Computed values

GeC (germanium carbide) (space group P63/mmc, #194) by PET-OMAD-S (machine-learned potential) (remark: doubtful: it includes the strain energy of another functional's geometry) → E_form 1.3 eV per atom
B6P3AsSb2 (space group Pm) by SevenNet-0 (machine-learned potential) → minimum optical phonon frequency ω_min at the Γ point (imaginary modes negative) 82.07 1/cm
Sc2Al2BN5 (space group R3m, #160) by rSCAN → calculated bandgap 2.5 eV
SrTiO3 (STO) (space group P63/mmc, #194) by rigid-ion Morse (force field) → volume per atom 13 Å³ per atom [lab value: SrTiO3 (Pm-3m): volume = 11.91 Å³/atom (diffraction)]